Computed values

| compound | symmetry | system | method | remark | result | lab value |
|---|---|---|---|---|---|---|
| Ni3Sn | No. 139 | - | SOGGA | - | volume 12.3 Å³/atom | Ni3Sn (Fm-3m): volume = 13.37 Å³/atom (diffraction) |
| Nb10SnPb | No. 12 | -2.25% uniaxial strain along [100], other dimensions held | BEEF-vdW | - | density of states within about 0.4 eV of the Fermi level 0.859 states/eV per atom; energy relative to the unstrained cell 7.438 meV/atom; uniaxial stress, positive in tension -5.232 GPa | - |
| GaNbO4 | No. 30 | - | r2SCAN+rVV10 | doubtful | hole mass (harmonic mean over directions) 2.066 m_e | - |
| ZnAg6Al | No. 187 | on the lattice of MgAg6Al | DFT (LDA) | - | density of states within about 0.2 eV of the Fermi level 0.324 states/eV per atom | - |
| Ca2CoNiN2 | No. 47 | - | OFR2 | - | volume 14.4 Å³/atom | - |
| MoPt2-type WPt2 | - | - | DFT (r2SCAN) | - | volume 15.2 Å³/atom | - |
| Mg2PtO4 | No. 65 | - | hybrid DFT (HSE06) | - | computed band gap 3.77 eV | - |
| Cd2Zn4SeS5 | P1 | +3% uniaxial strain along [001] | DFT (r2SCAN) | - | lattice constant a 6.765 Å; lattice constant b 6.817 Å; lattice constant c 7.068 Å; density 4.546 g/cm³; mean distance to the nearest neighbour 2.382 Å; shortest distance from S to its first shell of neighbours 2.325 Å | - |
| SrCuO2 | No. 123 | on the lattice of SrAgO2 | DFT (LDA) | - | density of states within about 0.2 eV of the Fermi level 0.320 states/eV per atom; mean Fermi velocity 4.289 10⁵ m/s | - |
| Ti4TaV3Mn2 | Amm2 | +3% uniaxial strain along [100], other dimensions held | BEEF-vdW | - | density of states within about 0.2 eV of the Fermi level 1.550 states/eV per atom; energy relative to the unstrained cell 8.734 meV/atom; uniaxial stress, positive in tension 6.584 GPa | - |
| ZrIrCuZn | I-4m2 | - | PET-OMat-S (machine-learned potential) | - | elastic constant C11 143.9 GPa; elastic constant C12 151.4 GPa; elastic constant C13 154.1 GPa; elastic constant C33 193.5 GPa; elastic constant C44 62.90 GPa | - |
| Na2ThBr5Cl | No. 8 | - | rVV10 | - | hole mass (harmonic mean over directions) 1.233 m_e; shear modulus (Hill average) 6.33 GPa; Young's modulus (Hill average) 16.40 GPa; highest zone-centre vibration of the computed cell 244.4 cm⁻¹; energy of mixing from Na2ThBr6 and Na2ThCl6 in the P-31m structure 1.364 meV/atom; Poisson's ratio (Hill average) 0.296 | - |
| Ti2C | Cmcm | on the lattice of Ti2O | DFT (r2SCAN) | - | phonon-limited resistivity at 300 K 23.2 μΩ cm | - |
| Sc2O3 | No. 148 | - | DFT (LDA) | - | volume 11.8 Å³/atom | Sc2O3 (Ia-3): volume = 11.80 Å³/atom (diffraction) |
| MnCu8 | No. 139 | - | DFT (r2SCAN) | not the ground state | density of states within about 0.2 eV of the Fermi level 0.344 states/eV per atom; spin polarisation near the Fermi level -18.51 %; largest spin moment on one atom 4.034 μB | - |
| CaO2 | No. 15 | - | SOGGA11 | - | mean electronic relative permittivity 3.232; long-wavelength refractive index (mean over directions) 1.798 | CaO2 (tetragonal, I4/mmm): refractive index = 1.895 (at 589 nm) |
| SrSnO2 | No. 59 | - | DFT (r2SCAN) | - | hole mass (harmonic mean over directions) 1.624 m_e | - |
| WRu2VC4 | No. 25 | - | SevenNet-l3i5 (machine-learned potential) | without LO-TO splitting | highest zone-center phonon frequency 746 cm-1 | - |
| CaIn2SnO6 | No. 146 | at 6 GPa | DFT-PBEsol | - | lowest optical phonon at the zone centre (negative if imaginary) 134.6 cm⁻¹ | - |
| TiSi2C3 | No. 156 | -2% uniaxial strain along [0001] | PBEsol on HSE06 bands + SOC | - | hole mobility at 300 K (mean over directions) 136.7 cm²/(V s); hole mobility at 300 K (along the stress) 134.3 cm²/(V s); hole mobility at 300 K (across the stress, on average) 137.9 cm²/(V s) | - |
| CuNbF6 | No. 225 | - | SevenNet-l3i5+D3(BJ) (machine-learned potential) | - | shear modulus (Hill average) 12.53 GPa; Young's modulus (Hill average) 34.22 GPa; elastic constant C11 72.45 GPa; elastic constant C12 27.17 GPa; elastic constant C44 8.25 GPa; Poisson's ratio (Hill average) 0.365 | - |
| Na3SbS2Se2 | No. 42 | - | r2SCANh | - | volume 24.9 Å³/atom | - |
| GaAlS2Se | Cm | -2.4% uniaxial strain along [010] | DFT-PBEsol | - | computed band gap 1.75 eV | - |
| CuIn3As2Se2 | No. 115 | - | DFT-PBEsol | - | volume 26.1 Å³/atom | - |